formula, space group, system, expt., functional, remark, maximum zone-center phonon frequency (no LO-TO splitting) [cm⁻¹]
HfCrTiN3, Imm2, -, -, SevenNet-0 (machine-learned potential), without LO-TO splitting, 506
ε-InSe, "P6̄m2, no. 187", -2.4% equibiaxial strain in (0001), unstrained InSe (P-6m2): highest zone-centre phonon = 226 cm⁻¹ (Raman scattering), PET-OMAD-S+D3(BJ) (machine-learned potential), without LO-TO splitting, 240